DFT results

[HSE12s] Y3PdAg2 (space group P-3m1): average volume per atom = 23.4 Å3/atom
[r2SCAN-L] Co2HfSi2 (space group I4/mmm): average volume per atom = 13.1 Å3/atom
[DFT (PBEsol)] SbInF6 (space group R-3): average volume per atom = 17.8 Å3/atom
[HSE06+D3(BJ)] In3Te4 (space group R-3m), -0.5% biaxial strain in the (0001) plane: average volume per atom = 28.9 Å3/atom
[hybrid DFT (HSE06)] NaGaO2 (space group R-3m): average volume per atom = 10.2 Å3/atom [experiment: NaGaO2 (Pna21): volume = 13.12 Å³/atom (diffraction)]
[DFT (r2SCAN)] CsRb2ReO4 (space group I-4): average volume per atom = 22.1 Å3/atom
[r2SCAN+rVV10] MgYNO (space group P4/mmm): average volume per atom = 12.6 Å3/atom
[optB88-vdW] NaSrAs (space group F-43m): average volume per atom = 30.9 Å3/atom [experiment: NaSrAs (P-62m): volume = 27.04 Å³/atom (diffraction)]